{"compound": "K2Hg(CN)4", "space_group": "#227", "method": "r2SCAN", "bulk modulus [GPa]": 17}
{"compound": "Ruddlesden-Popper Sr2TiO4", "method": "revPBE", "energy of formation [eV per atom]": -2.88, "expt.": "formation enthalpy -2309.2 kJ/mol, or -3.419 eV/atom (298 K)"}
{"compound": "CsBiGeS4", "space_group": "#14", "method": "r2SCAN+D3", "lattice constant a [Å]": 6.556, "lattice constant b [Å]": 6.858, "lattice constant c [Å]": 19.046, "cell angle β [degrees]": 111.48}
{"compound": "alpha-Al2O3", "system": "structure from r2SCAN relaxation", "method": "HISS", "calculated band gap [eV]": 9.43, "expt.": "band gap 8.8 eV (α, direct)"}
{"compound": "RbSb", "space_group": "#19", "method": "optB86b-vdW", "calculated band gap [eV]": 0.61, "expt.": "band gap 0.88 eV"}
{"compound": "ferroelectric Sn2P2S6", "method": "PBEsol", "energy of formation [eV per atom]": -0.38}
{"compound": "chalcopyrite ZnGeAs2", "method": "r2SCAN+D4", "bulk modulus [GPa]": 72}
{"compound": "Co3Sn2S2", "space_group": "#166", "method": "revPBE", "lattice constant a [Å]": 5.429, "lattice constant c [Å]": 13.254, "expt.": "a = 5.366, c = 13.173 Å (powder X-ray diffraction)"}
{"compound": "zinc-blende GaP", "space_group": "F-43m", "method": "r2SCAN+rVV10", "energy of formation [eV per atom]": -0.52, "expt.": "formation enthalpy -100.4 kJ/mol, or -0.5203 eV/atom (zincblende, 298.15 K)"}
{"compound": "layered perovskite La2Ti2O7", "space_group": "#4", "method": "PBE", "static permittivity": 68.4, "expt.": "static permittivity 47 (ceramic, at 7.8 GHz)"}
{"compound": "YbAs", "space_group": "Fm-3m", "method": "r2SCAN, corrected for spin-orbit coupling", "energy of formation [eV per atom]": -1.46, "expt.": "formation enthalpy -61.8 kcal/mol (NaCl structure)"}
{"compound": "SrIn2As2", "space_group": "#194", "method": "optB88-vdW", "bulk modulus [GPa]": 46}
{"compound": "zinc-blende BSb", "method": "r2SCAN", "cohesive energy [eV per atom]": 4.06}
{"compound": "GaAs", "method": "PBE+D3", "remark": "of the electrons alone, at long wavelengths", "refractive index": 3.74, "birefringence": 0.000, "expt.": "refractive index 3.4 (infrared)"}
{"compound": "Ti2AlN", "space_group": "P63/mmc", "method": "revTPSS", "lattice constant a [Å]": 2.973, "lattice constant c [Å]": 13.595, "expt.": "a = 2.99, c = 13.61 Å"}
{"compound": "Li3Al2", "space_group": "#166", "method": "optB86b-vdW", "lattice constant a [Å]": 4.454, "lattice constant c [Å]": 14.030, "expt.": "a = 4.508, c = 14.259 Å"}
{"compound": "hexagonal Pr2O3", "system": "structure from r2SCAN relaxation", "method": "an optimally tuned hybrid", "remark": "4f levels left out", "calculated band gap [eV]": 5.72, "expt.": "band gap 3.5 eV (optical spectra)"}
{"compound": "wurtzite-stannite Cu2MgSiS4", "method": "vdW-DF2", "energy of formation [eV per atom]": -0.82}
{"compound": "Fe4O5", "space_group": "#63", "method": "HSE06+D3", "remark": "D3 may have made this false", "calculated band gap [eV]": 0.00}
{"compound": "full-Heusler Ru2TiSi", "method": "optB86b-vdW", "energy of formation [eV per atom]": -0.87}
{"compound": "HgCr2S4", "space_group": "Fd-3m", "method": "BLYP", "volume [Å³ per atom]": 20.9}
{"compound": "h-TbInO3", "method": "RPBE", "volume [Å³ per atom]": 14.9, "expt.": "volume 14.14 Å³/atom (273 K, diffraction)"}
{"compound": "CrF3", "space_group": "#167", "method": "MS2", "remark": "in its own antiferromagnetic order", "net moment [μB per atom]": 0.00}
{"compound": "Al2W3O12", "space_group": "Pbcn", "method": "revPBE", "remark": "the highest of several in any direction", "LO phonon at Γ [cm⁻¹]": 1004}
{"compound": "Ag6Mo10O33", "space_group": "#2", "method": "LDA", "remark": "it relaxed far from the starting structure", "calculated band gap [eV]": 1.43}
{"compound": "KTP-type TlTiO(PO4)", "system": "at the r2SCAN+rVV10 geometry", "method": "r2SCAN", "electronic permittivity": 4.26}
{"compound": "beta-SiC", "method": "HSE06", "calculated least direct gap [eV]": 5.73, "expt.": "smallest direct gap 6.0 eV (3C, 298 K)"}
{"compound": "InP", "method": "revTPSS", "isotropic shear modulus [GPa]": 30.3, "isotropic Young's modulus [GPa]": 78.4, "isotropic Poisson's ratio": 0.294, "elastic constant C11 [GPa]": 89.4, "elastic constant C12 [GPa]": 50.3, "elastic constant C13 [GPa]": 50.3, "expt.": "shear modulus 34 GPa, Young's modulus 89 GPa, Poisson's ratio 0.369 (zincblende, single crystal, 300 K, stress and transverse strain within {111} plane, from measured elastic constants, ultrasonic wave velocities), C11 101.1 GPa, C12 56.1 GPa (298 K)"}
{"compound": "Bi2O2Se", "space_group": "I4/mmm", "method": "r2SCAN0", "lattice constant a [Å]": 3.862, "lattice constant c [Å]": 12.197, "expt.": "a = 3.88, c = 12.16 Å (tetragonal layered)"}
{"compound": "scheelite-type SrWO4", "method": "optB88-vdW", "remark": "without LO-TO splitting", "top optical phonon [cm⁻¹]": 904, "expt.": "highest zone-centre phonon 921 cm⁻¹ (room-temperature Raman scattering)"}
{"compound": "CdCl2-type CoCl2", "method": "PBE0", "volume [Å³ per atom]": 24.4, "expt.": "volume 21.09 Å³/atom (diffraction)"}
{"compound": "orthorhombic Bi2WO6", "space_group": "#29", "system": "structure from r2SCAN relaxation", "method": "r2SCANh", "calculated least direct gap [eV]": 3.26}